Computed values

GeSc2Te4 in I-4m2
functional: r2SCAN
density ρ: 5.465 g/cc
average nearest-neighbor distance: 2.909 Å
lattice parameter a: 5.908 Å
lattice constant c: 11.72 Å
mean distance between the scandium site and the 6 closest atoms: 2.937 Å

Ge3As4 in I-43d, +0.8% biaxial strain in the (001) plane
functional: PBEsol
density ρ: 5.559 g/cc
average nearest-neighbor distance: 2.477 Å
smallest first-neighbour distance of germanium: 2.477 Å
longest Ge–neighbour distance in the first coordination sphere: 2.480 Å
perpendicular strain ε_⊥ along the (001) normal: -1.551 %

SiTe2 in P-3m1
functional: PBE+D3(BJ)
density ρ: 5.947 g/cc
average nearest-neighbor distance: 2.711 Å
lattice parameter a: 3.744 Å
lattice constant c: 6.514 Å
mean distance between the silicon site and the 6 closest atoms: 2.711 Å
lab value: SiTe2 (CdI2 type, P-3m1): density = 4.39 g/cm³ (pycnometry)

Al2GaSb3 in No. 156
functional: PBE
density ρ: 4.485 g/cc
average nearest-neighbor distance: 2.695 Å
lattice parameter a: 4.404 Å
lattice constant c: 10.78 Å
mean distance between the antimony site and the 4 closest atoms: 2.696 Å

BC8 tin
functional: r2SCAN
density ρ: 6.130 g/cc
average nearest-neighbor distance: 2.835 Å
lattice parameter a: 8.013 Å
mean distance between the tin site and the 4 closest atoms: 2.869 Å
lab value: Sn (A5, I41/amd): density = 7.3 g/cm³ (298 K)

Pb2ZrBa3O9 in No. 123
functional: PBEsol
density ρ: 7.691 g/cc
average nearest-neighbor distance: 2.284 Å
lattice parameter a: 4.247 Å
lattice constant c: 12.71 Å
mean distance between the lead site and the 6 closest atoms: 2.133 Å

ZnCr2O4 in I41/amd
functional: PBEsol
density ρ: 5.489 g/cc
average nearest-neighbor distance: 1.958 Å
lattice parameter a: 5.889 Å
lattice constant c: 8.144 Å
mean distance between the zinc site and the 4 closest atoms: 1.950 Å
lab value: a = 5.889, c = 8.317 Å (6.9 K, synchrotron X-ray powder diffraction); ZnCr2O4 (Fd-3m): density = 5.29 g/cm³ (298 K)

Ta2Ba2O7 in No. 227
functional: PBE
density ρ: 7.531 g/cc
average nearest-neighbor distance: 2.129 Å
lattice parameter a: 10.97 Å
mean distance between the barium site and the 2 closest atoms: 2.375 Å

CdPd in Pm-3m
functional: PBE
density ρ: 10.30 g/cc
average nearest-neighbor distance: 2.840 Å
lattice parameter a: 3.279 Å
mean distance between the cadmium site and the 8 closest atoms: 2.840 Å

WTi2Hf3N6 in No. 6
functional: PBEsol
density ρ: 11.90 g/cc
average nearest-neighbor distance: 2.135 Å
lattice parameter a: 5.379 Å
length of lattice vector b: 3.101 Å
lattice constant c: 7.523 Å
β angle of the conventional unit cell: 90.31 °

ordered Mg0.25Cd0.25Zn0.5O in No. 99
functional: r2SCAN
density ρ: 5.095 g/cc
average nearest-neighbor distance: 2.031 Å
lattice parameter a: 3.977 Å
lattice constant c: 6.831 Å
mean distance between the zinc site and the 4 closest atoms: 2.022 Å

MoSi2-type Al2Fe in No. 139
functional: PBEsol
density ρ: 4.872 g/cc
average nearest-neighbor distance: 2.467 Å
lattice parameter a: 2.971 Å
lattice constant c: 8.478 Å
mean distance between the iron site and the 14 closest atoms: 2.680 Å
lab value: a = 3.031, c = 8.496 Å (powder XRD)

RuTl3F6 in No. 225
functional: PBE
density ρ: 6.924 g/cc
average nearest-neighbor distance: 2.326 Å
lattice parameter a: 9.262 Å
mean distance between the ruthenium site and the 6 closest atoms: 2.008 Å

ordered In1.5Ga1.5N2Sb in No. 8
functional: PBEsol
density ρ: 6.662 g/cc
average nearest-neighbor distance: 2.136 Å
lattice parameter a: 12.78 Å
length of lattice vector b: 3.443 Å
lattice constant c: 10.31 Å
β angle of the conventional unit cell: 110.2 °

Sn2InLiO6 in No. 146
functional: PBEsol
density ρ: 6.309 g/cc
average nearest-neighbor distance: 2.057 Å
lattice parameter a: 5.353 Å
lattice constant c: 14.48 Å
mean distance between the tin site and the 6 closest atoms: 2.088 Å

bismuth oxysulfide (Bi2O2S) in No. 139
functional: PBEsol
density ρ: 9.185 g/cc
average nearest-neighbor distance: 2.482 Å
lattice parameter a: 3.823 Å
lattice constant c: 11.92 Å
mean distance between the sulfur site and the 20 closest atoms: 3.457 Å